{"formula": "Cs2NiInO4", "sg": "Cmc2_1, #36", "xc": "r2SCAN+U", "shear modulus [GPa]": 11, "E-modulus [GPa]": 30}
{"formula": "CaGeN2", "sg": "I-42d", "case": "(110) surface", "xc": "DFT (r2SCAN)", "ionization potential (IP) [eV]": 4.6}
{"formula": "TaWCN", "sg": "Pmm2, #25", "case": "spin-orbit: if heavy", "xc": "the Boltzmann equation for a metal (r2SCAN, scaled by Ziman's formula, with PBEsol's spin-orbit correction)", "phonon contribution to the resistivity at 77 K from Ziman's formula with the r2SCAN functional and any spin-orbit coupling (SOC) correction [μΩ·cm]": 2.02}
{"formula": "CuNi4O5", "sg": "C2/m", "xc": "r2SCAN+U+rVV10", "V/N [Å³/atom]": 9}
{"formula": "NiTa2O6", "sg": "Pbcn, #60", "xc": "r2SCAN+U", "V/N [Å³/atom]": 11, "measured": "NiTa2O6 (P42/mnm): volume 11.33 Å³/atom (diffraction)"}
{"formula": "FeSbO4", "sg": "Cmmm", "xc": "r2SCAN+U", "frequency of the lowest-lying optic mode at the zone centre [1/cm]": 134}
{"formula": "AlSI", "sg": "P2_13, #198", "xc": "DFT (r2SCAN)", "shear modulus [GPa]": 6, "E-modulus [GPa]": 15}
{"formula": "BeMoTe", "sg": "Cmcm, #63", "xc": "DFT (r2SCAN)", "formation energy from the elements [eV/atom]": -0.1}
{"formula": "CaCu2O4", "sg": "I4_1/a, #88", "xc": "r2SCAN+U", "calculated Kane energy at the minimum direct band gap [eV]": 0.00, "calculated blueshift of the optical absorption onset from the electronic band gap [eV]": 0.35, "Δn(589 nm)": 1.369, "RI at 589 nm": 3.60}
{"formula": "AgMg2AlS4", "sg": "Cmmm, #65", "xc": "r2SCAN+rVV10", "K_0 [GPa]": 88}
{"formula": "Cd4Te3S", "sg": "P3m1, #156", "case": "(11-20) slab", "xc": "DFT (r2SCAN)", "ionization potential (IP) [eV]": 5.6}
{"formula": "VClF2", "sg": "C2/m, #12", "case": "temperature: 300", "xc": "r2SCAN+U+rVV10", "four-phonon contribution to the total scattering rate of heat-carrying phonons at room temperature (BTE, r2SCAN+U) [%]": 13.7, "MFP above which phonons contribute half of κ_L at room temperature from the Boltzmann transport equation with r²SCAN+U [nm]": 11.2}
{"formula": "Lu7BiMo4O24", "sg": "C2, #5", "case": "(100) slab", "xc": "r2SCAN+U", "surface energy σ [J/m2]": 1.1}
{"formula": "Ti2Mo3CrC6", "sg": "P-6m2, #187", "xc": "DFT (r2SCAN)", "mass per unit volume [g/cm³]": 7.14, "decomposition energy (negative if stable) [meV atom⁻¹]": 40, "cohesive energy of the solid [eV/atom]": 6.70, "D(E_F) [per eV per atom]": 0.15}
{"formula": "SrAl2O(BO3)2", "sg": "R32", "xc": "PBE0", "V/N [Å³/atom]": 14, "measured": "volume 13.84 Å³/atom (diffraction)"}
{"formula": "Cu2MgO4", "sg": "I4_1/amd, #141", "xc": "hybrid DFT (HSE06)", "maximum directional lattice thermal conductivity κ_lat at room temperature (BTE with HSE06 force constants) [W/m·K]": 47.51, "HSE06 gain in phonon thermal conductivity at room temperature on removing isotope scattering [%]": 2.4}
{"formula": "Y2Be2(BO3)3(OH)·H2O", "sg": "P1, #1", "xc": "r2SCAN+rVV10", "shear modulus [GPa]": 48, "E-modulus [GPa]": 120}
{"formula": "BiAuO3", "sg": "Pbcm, #57", "xc": "DFT (r2SCAN)", "formation energy from the elements [eV/atom]": -0.8}
{"formula": "Cs3Ga2(AsO4)3", "sg": "Cmc2_1, #36", "xc": "DFT (r2SCAN)", "magnetic moment per atom [Bohr magnetons per atom]": 0.0}
{"formula": "RbPO3", "sg": "P-421c", "case": "(101) surface", "xc": "DFT (r2SCAN)", "ionization potential (IP) [eV]": 6.5}
{"formula": "LiAlWSiN4", "sg": "R3m, #160", "xc": "hybrid DFT (HSE06)", "calculated E_g (direct) [eV]": 2.72, "calculated energy gap including spin-orbit interaction [eV]": 1.53}
{"formula": "orthorhombic BeSiN2", "sg": "Pna2_1, #33", "xc": "DFT (r2SCAN)", "R(58.4 nm) from TDDFT [%]": 41.9, "R(30.4 nm) from TDDFT [%]": 1.21, "TDDFT absorption depth at 58.4 nm [nm]": 5.8, "TDDFT absorption depth at 30.4 nm [nm]": 27.3}
{"formula": "Si3F10", "sg": "P-1, #2", "xc": "hybrid DFT (HSE06)", "magnetic moment per atom [Bohr magnetons per atom]": 0.0}
{"formula": "MgS2", "sg": "Pa-3, #205", "xc": "DFT (r2SCAN)", "formation energy from the elements [eV/atom]": -1.1}
{"formula": "MgCdSn2P4", "sg": "I-4", "xc": "hybrid DFT (HSE06)", "calculated E_g [eV]": 1.7}
{"formula": "Mg2Si2C2O3", "sg": "P-3m1", "xc": "DFT (r2SCAN)", "V/N [Å³/atom]": 10}
{"formula": "Ho3MgBi5", "sg": "P6_3/mcm, #193", "xc": "DFT (r2SCAN)", "mass per unit volume [g/cm³]": 10.40, "decomposition energy (negative if stable) [meV atom⁻¹]": 164, "D(E_F) [per eV per atom]": 0.61}
{"formula": "FeV4S8", "sg": "F-43m, #216", "xc": "DFT (r2SCAN)", "maximum on-site magnetic moment [Bohr magnetons]": 3.31, "saturation magnetization [T]": 0.10, "spin polarization ratio at the Fermi energy (absolute value) [%]": 93}
{"formula": "FrPbAt3", "sg": "R-3c, #167", "xc": "hybrid DFT (HSE06)", "remark": "without spin-orbit coupling", "calculated E_g [eV]": 1.7}
{"formula": "InAlF6", "sg": "P312", "xc": "DFT (r2SCAN)", "shear modulus [GPa]": 44, "E-modulus [GPa]": 110}
{"formula": "NaLiB2C2", "sg": "P-6m2", "xc": "DFT (r2SCAN)", "formation energy from the elements [eV/atom]": -0.3}
{"formula": "LiBiS2", "sg": "I4_1/amd, #141", "case": "(100) slab", "xc": "DFT (r2SCAN)", "surface energy σ [J/m2]": 0.2}